First-principles data

Cd3N in P-6m2, hexagonal was studied in PET-OMat-S (machine-learned potential), where its atomic volume equals 18.8 Å3/atom. ZrRhSb in F-43m was studied in PET-OMAD-S (machine-learned potential), where its atomic volume equals 20.3 Å3/atom. Within r2SCAN+rVV10, AgCoSe2 in C2/m, monoclinic is found to have an atomic volume of 19.7 Å3/atom. Within WC, AgGaGeSe4 in I-4, tetragonal is found to have an atomic volume of 24.4 Å3/atom. Within MACE-MPA-0 (machine-learned potential), ZnCdSn2P3As in P1, triclinic (+2% biaxial strain in the (001) plane) is found to have an atomic volume of 25.8 Å3/atom. Sn3GeO8 in Immm, orthorhombic was studied in PET-OMAD-S+D3(BJ) (machine-learned potential), where its atomic volume equals 11.3 Å3/atom. Nd2O3 in C2/m, monoclinic was studied in mBEEF, where its atomic volume equals 15.1 Å3/atom. Experimentally, Nd2O3 (P321) has a volume of 15.35 Å³/atom (diffraction). In5P3As2 in C2, monoclinic was studied in HSE06, where its atomic volume equals 26.8 Å3/atom. Te in Pm-3m, cubic (at 4.5 GPa) was studied in AM05, where its atomic volume equals 29.4 Å3/atom. When Te (P3121) at ambient pressure is measured, the volume is 33.99 Å³/atom (diffraction). TiCoAl in I4mm, tetragonal (-1.5% uniaxial strain along [001]) was studied in LDA, where its atomic volume equals 12.7 Å3/atom. GaTeS in Cmcm, orthorhombic (at 4.5 GPa) was studied in HSE06, where its atomic volume equals 21.6 Å3/atom. Within PBEsol, Pb3ZnS4 in Amm2, orthorhombic is found to have an atomic volume of 23.2 Å3/atom. Within MACE-MPA-0 (machine-learned potential), Mn6GaSn2Si3 in Cmmm, orthorhombic is found to have an atomic volume of 13.9 Å3/atom. SrTe in R3m, rhombohedral was studied in TM, where its atomic volume equals 37.1 Å3/atom. BaSr2Zn3O6 in C2 (at 1.5 GPa) was studied in PET-OMAD-S (machine-learned potential), where its atomic volume equals 15.3 Å3/atom. Within BLYP, Sr4IrAu in P4/mmm, tetragonal is found to have an atomic volume of 35.5 Å3/atom. MgZn3Te3Se in Amm2, orthorhombic was studied in r2SCAN+rVV10, where its atomic volume equals 27.9 Å3/atom. Within r2SCAN, HfZrMoN3 in P-6m2, hexagonal is found to have an atomic volume of 11.2 Å3/atom. Within PET-OMat-S (machine-learned potential), HfTa2Nb3N6 in P-6m2, hexagonal is found to have an atomic volume of 11.0 Å3/atom. Within LDA, GaGeBi in R-3m, rhombohedral is found to have an atomic volume of 27.7 Å3/atom. CdHg2Zn3S6 in Pmm2, orthorhombic was studied in PET-OMat-S+D3(BJ) (machine-learned potential), where its atomic volume equals 22.4 Å3/atom. Within PET-OMAD-S (machine-learned potential), AlAsO4 in F-43m, cubic is found to have an atomic volume of 20.6 Å3/atom. As measured, AlAsO4 (P3121) has a volume of 13.61 Å³/atom (173 K, diffraction). Within r2SCAN, Sc3CuGa5 in P-62m is found to have an atomic volume of 17.0 Å3/atom. Si2CGe in Pmm2, orthorhombic (-1.5% uniaxial strain along [010]) was studied in vdW-DF, where its atomic volume equals 16.5 Å3/atom.